{"compound": "tetragonal TiN (titanium nitride)", "space_group": "I4/mmm", "system": "ε_biaxial = +3.6%, strain plane (001)", "method": "PBE+D2", "mean density of states in a window of roughly ±0.4 eV centred on E_F [states/eV per atom]": 0.465}
{"compound": "monoclinic S4 Sn1 Zr1", "space_group": "P2/m", "system": "free-standing 2D crystal, 2 layers thick", "method": "r²SCAN+D3(BJ)", "cleavage energy E_cl [J m-2]": 0.32}
{"compound": "cubic Laves phase NaAu₂", "system": "neutral gold vacancy, 24-site supercell", "method": "GGA-PBE", "average outward relaxation of the first-neighbor shell around the defect [Å]": -0.039, "largest atomic shift in the host crystal [Å]": 0.041}
{"compound": "monoclinic I8 Pb3 Sn1", "space_group": "P2/m", "system": "free-standing 2D crystal, 2 layers thick", "method": "PBE0@PBE", "remark": "doubtful: the step to a band edge, which was taken from another method's bands, may not hold here", "computed bandgap [eV]": 3.49}
{"compound": "zincblende copper(I) chloride(110) surface", "space_group": "F-43m", "system": "t_film = 7.5 Å", "method": "GGA-PBE", "electron affinity (EA) [eV]": 3.86}
{"compound": "β-silver telluride", "system": "neutral silver vacancy (8-fold site), Ag-rich limit, 24-atom supercell", "method": "MACE-MPA-0 (machine-learned potential)", "ΔE_f [eV]": -0.03}
{"compound": "hexagonal Ge1 Ti1(0001) surface", "space_group": "P6₃/mmc", "system": "t_film = 10.1 Å", "method": "r²SCAN", "electron affinity (EA) [eV]": 4.67}
{"compound": "MgAg2", "space_group": "Immm", "system": "(001) surface, 4.4 Å film", "method": "r²SCAN", "remark": "doubtful: it includes the strain energy of another functional's geometry", "surface energy per unit area [J m-2]": 1.12}
{"compound": "orthorhombic Ta1 W1(010) surface", "space_group": "Cmmm", "system": "t_film = 18.5 Å", "method": "GGA-PBE", "surface energy per unit area [J m-2]": 2.73}
{"compound": "E-phase TiNiSi", "method": "PBE+rVV10L", "mean density of states in a window of roughly ±0.4 eV centred on E_F [states/eV per atom]": 0.558}
{"compound": "S2 Ta1 Te2 W1", "system": "free-standing 2D crystal", "method": "r²SCAN", "remark": "doubtful", "workfunction [eV]": 5.14}
{"compound": "monoclinic Si7 Sn1", "space_group": "Pm", "system": "neutral silicon on the tin site, Sn-rich growth conditions, 32-atom supercell, -1% in-plane biaxial strain, (001)-oriented (hexagonal parent {10-10})", "method": "PET-MAD-S 1.6 (machine-learned potential)", "ΔE_f [eV]": -0.76}
{"compound": "monoclinic Cd4 S1 Se2 Te1", "space_group": "Pm", "method": "AM05", "remark": "doubtful", "hole effective mass (harmonic mean over directions) [m_e]": 0.167}
{"compound": "orthorhombic MoB₄ (molybdenum tetraboride)", "space_group": "Immm", "system": "(110) surface, t_film = 12.6 Å", "method": "revPBE", "remark": "doubtful: it includes the strain energy of another functional's geometry", "surface energy per unit area [J m-2]": 1.83}
{"compound": "Cd8TeS3Se4", "space_group": "R3m", "method": "PET-OMat-S (machine-learned potential)", "elastic Debye temperature θ_D [K]": 185.1}
{"compound": "hexagonal Al6 Lu1 Th1", "space_group": "P-6m2", "method": "r²SCAN+D3(BJ)-ATM", "V/N [Å^3/atom]": 19.8}
{"compound": "hexagonal LuTe (lutetium monotelluride)", "space_group": "P6₃/mmc", "system": "(11-20) surface, t_film = 10.0 Å", "method": "GGA-PBEsol", "average nearest-neighbor distance [Å]": 2.914, "z_max − z_min of the slab's atomic positions [Å]": 8.369, "smallest interatomic separation [Å]": 2.847}
{"compound": "monoclinic Ge1 Si1 Ti1(001) surface", "space_group": "C2/c", "system": "t_film = 10.9 Å", "method": "LDA (VWN)", "mean density of states in a window of roughly ±0.2 eV centred on E_F [states/eV per atom]": 0.699}
{"compound": "monoclinic Ge1 Si11", "space_group": "Cm", "system": "neutral silicon vacancy (site 9 of 11), Ge-rich limit, 36-atom supercell", "method": "PET-OMat-S (machine-learned potential)", "ΔE_f [eV]": 3.37}
{"compound": "Ni2SiO4", "space_group": "Fd-3m", "system": "Ga substituting for Si, 1 in 4", "method": "GGA-PBEsol", "M_tot per cell [μ_B]": 15, "largest atomic spin magnetic moment [μ_B]": 1.514}
{"compound": "monoclinic Cd1 I4 Mg1", "space_group": "C2/m", "system": "free-standing 2D crystal, layer number N = 1", "method": "r²SCAN+D4", "cleavage energy E_cl [J m-2]": 0.15}
{"compound": "monoclinic Hf1 O8 Sn3", "space_group": "C2/m", "method": "HSE06@PBE", "computed bandgap [eV]": 3.96}
{"compound": "beta-GaS", "space_group": "P63/mmc", "system": "sheet, 1 layer", "method": "MACE-MPA-0+D3(BJ) (machine-learned potential)", "cleavage energy E_cl [J m-2]": 0.32}
{"compound": "α-quartz SiO2", "space_group": "P3221", "system": "(0001) surface, 9.1 Å film", "method": "HSE06@PBE", "electron affinity (EA) [eV]": 4.12, "measured": "SiO2 (amorphous): electron affinity = 0.9 eV (298 K)"}
{"compound": "1T-platinum diselenide", "method": "r²SCAN", "mean density of states in a window of roughly ±0.2 eV centred on E_F [states/eV per atom]": 0.200}
{"compound": "CoAgCu2Al6", "space_group": "P3m1", "system": "(11-20) surface, 6.2 Å film", "method": "GGA-PBEsol", "remark": "doubtful", "mean density of states in a window of roughly ±0.2 eV centred on E_F [states/eV per atom]": 0.395}
{"compound": "trigonal Ge1 S1 Se1", "space_group": "P3m1", "system": "free-standing 2D crystal, 2 layers thick", "method": "r²SCAN+D3(BJ)", "computed smallest valence-to-conduction band gap at the same k-point [eV]": 0.780}
{"compound": "half-Heusler ZrCoBi", "method": "GGA-PBE", "remark": "doubtful", "mean high-frequency relative permittivity": 20.86, "directionally averaged long-wavelength refractive index": 4.567}
{"compound": "tetragonal Co2 Si2 Zr1", "space_group": "I4/mmm", "system": "aluminum on the silicon site, 1/10 substitution", "method": "GGA-PBEsol", "mean density of states in a window of roughly ±0.4 eV centred on E_F [states/eV per atom]": 0.576}
{"compound": "rhombohedral Pb2 S1 Se1", "space_group": "R-3m", "system": "neutral lead on the selenium site, 28 atoms per supercell, pure elements as reference", "method": "PET-OMAD-S (machine-learned potential)", "ΔE_f [eV]": 2.46}
{"compound": "hexagonal Bi1 In7", "space_group": "P-6m2", "system": "neutral indium vacancy (site 1 of 3), In-rich limit, 24-atom supercell", "method": "r²SCAN", "remark": "doubtful: it includes the strain energy of another functional's geometry", "ΔE_f [eV]": 0.05}
{"compound": "hcp aluminum", "space_group": "P6₃/mmc", "method": "GGA-PBE", "V/N [Å^3/atom]": 16.6, "measured": "Al (Fm-3m): volume = 16.41 Å³/atom (diffraction)"}